DFT results

formula	space group	system	lab value	method	remark	result
barium gold oxide (Ba2AuO4)	I4/mmm, no. 139	(001) slab, t_film = 19.3 Å	-	HSE12s	doubtful	work function 3.11 eV
InSbTe2	R-3m, no. 166	(10-10) slab, t_film = 3.8 Å	-	PBEsol	-	work function 4.76 eV
Ru2Co2NiSi10	-	(110) film, about 9 Å thick (on the ordered crystal's own axes)	-	r2SCAN	-	work function 4.93 eV
NbCu2	P6/mmm	(11-20) surface, 4.2 Å film	-	PBEsol	-	work function 4.75 eV
Sm-Cd compound SmCd2	-	(10-10) thin film, roughly 9 angstroms thick	-	PBEsol	-	work function 4.10 eV
Y-Hf-Ir compound YHfIr2	P4/mmm, no. 123	-	-	PBEsol	-	elastic Debye temperature 249.8 K
LaIrAl3	I4mm	(100) surface, 10.7 Å film	-	vdW-DF-C09	-	work function 3.59 eV
Nb-In compound Nb3In	P4/mmm, no. 123	-	Nb3In (Pm-3n): volume 18.64 Å³/atom (diffraction)	MACE-MPA-0 (machine-learned potential)	-	volume 19.1 Å³/atom
Au-Ag-In compound Au3Ag2In3	C2/m, no. 12	neutral Au antisite on the In site (next to 3 Ag, 5 Au and 2 In), supercell size: 24 atoms	-	r2SCAN+SOC	-	density of states within about 0.4 eV of the Fermi level 0.310 states/eV per atom
Y-Zn-Ga compound YZnGa5	P4/mmm, no. 123	substitutional In impurity at the Ga site (11-fold site), site fraction 1/20	-	r2SCAN+SOC	doubtful: it includes the strain energy of another functional's geometry	substitution energy 0.12 eV
La-Pd-Zn compound La2Pd6Zn	P-3m1, no. 164	neutral missing Pd atom, relative to the pure elements, supercell of 27 atoms	-	SOGGA11	doubtful: it includes the strain energy of another functional's geometry	formation energy 1.26 eV
RaGa2Br6	R3	-	-	rVV10	-	hole mass (harmonic mean over directions) 2.528 m_e; shear modulus (Hill average) 3.17 GPa; Young's modulus (Hill average) 8.68 GPa; elastic constant C11 16.02 GPa; elastic constant C12 9.12 GPa